Calculated properties

r²SCAN run on fcc Cu finished: volume = 11.4 Å³/atom; vs measured: volume = 11.83 Å³/atom (diffraction)
r²SCAN run on Nd₂B₃C₂ in Cmmm finished: density = 6.12 g/cm³, energy above competing phases = 17 meV/atom, states at Fermi level = 0.32 per eV per atom
the Boltzmann equation for a metal (r2SCAN, scaled by Ziman's formula, with PBEsol's spin-orbit correction) run on TaNb₂Ga₂ in P4/mbm, spin-orbit: if heavy finished: phonon-limited resistivity at 77 K by Ziman's formula in r2SCAN, with any correction for spin-orbit coupling = 2.80 μΩ cm
r2SCAN+U run on Ni₂O₃ in R3̄c finished: energy of formation = -0.94 eV/atom; vs measured: Ni2O3 (phase not stated): formation enthalpy = -489.5 kJ/mol